formula, space group, experimental value, theory, remark, result
ThOSe, P4/nmm, "volume = 18.88 Å³/atom (100 K, diffraction)", r2SCAN+rVV10, -, mean atomic volume 19 Å3/atom
Bi3FeMo2O12, C2/c, -, PBE, -, optical permittivity ε_opt 6.10
half-Heusler TiNiSb, -, -, r2SCAN+D4, in its own antiferromagnetic order, net spin moment 0.0 Bohr magnetons per atom
defect chalcopyrite ZnGa2S4, I-4, -, optB88-vdW, -, mean atomic volume 21 Å3/atom